Calculations on Ti₃C [P6̄m2, #187] with DFT (r2SCAN) yield a mean atomic volume of 14 Å³/atom.

With DFT (r2SCAN), we obtain for K₂BaMo₂O₈ [R3̄m, #166] a mean atomic volume of 17 Å³/atom.

With r²SCAN+D4, we obtain for LiOH [P4/nmm] a mean atomic volume of 9 Å³/atom. In the lab, it shows a volume of 9.08 Å³/atom (diffraction).

Calculations on Cs₂GeTeS₂ [C2/m, #12] with r²SCAN+rVV10 yield a mean atomic volume of 37 Å³/atom.